| compound | space group | system | method | remark | result | measured |
|---|---|---|---|---|---|---|
| monoclinic HfPt2CoSi4 | #6 | - | WC | - | density of states N(E) averaged over approximately EF ± 0.2 eV 0.366 states/eV per atom | - |
| ordered TiS0.5Se1.5 | - | 2D form, on the lattice of Sn2SSe3 | rev-vdW-DF2 | doubtful | me* 1.15 m0 | - |
| HfSnO4 | P-4m2 | - | GW (G0W0 from PBE) | - | calculated Eg 2.85 eV | - |
| trigonal GaAlNP | #156 | +1.5% shear strain between [11-20] and [1-100] | PBE | - | ⟨dNN⟩ 2.076 Å; distance from aluminum to the closest atom in its first coordination shell 2.053 Å; distance from aluminum to the furthest atom in its first coordination sphere 2.079 Å | - |
| trigonal Zn6S5Se | #156 | - | PBE | - | lattice constant a 3.881 Å; c 19.05 Å; mass per unit volume 4.222 g/cc; ⟨dNN⟩ 2.365 Å | - |
| orthorhombic Mg2Cd4SeTe5 | #25 | - | revPBE | - | me* 0.12 m0 | - |
| AlB2As3 | P-3m1 | at 0.5 GPa | LDA | - | cell volume per atom 15.6 Å3/atom | - |
| hexagonal ScAgO2 | #194 | - | HSE03 | - | calculated min. direct gap 3.919 eV | - |
| BeSO4 | I-4 | -1% uniaxial strain along [110] | PBE+D3(BJ) | - | cell volume per atom 11.5 Å3/atom | unstrained BeSO4 (I-4): volume = 11.59 Å³/atom (diffraction) |
| rock-salt scandium(III) nitride | - | -0.8% uniaxial strain along [110] | PBEsol | - | mass per unit volume 4.423 g/cc; ⟨dNN⟩ 2.225 Å; distance from nitrogen to the closest atom in its first coordination shell 2.225 Å; distance from nitrogen to the furthest atom in its first coordination sphere 2.236 Å; avg. transverse strain εT 0.155 % | unstrained ScN (cubic, Fm-3m): density = 4.21 g/cm³ (theoretical (fully dense) density) |
| MgCdTe2 | P-4m2 | - | PBE | - | ΔE (vs. Cm phase) -1.94 meV/atom | - |
| GaBSb2 | C2/m | - | LDA | - | density of states N(E) averaged over approximately EF ± 0.2 eV 0.398 states/eV per atom | - |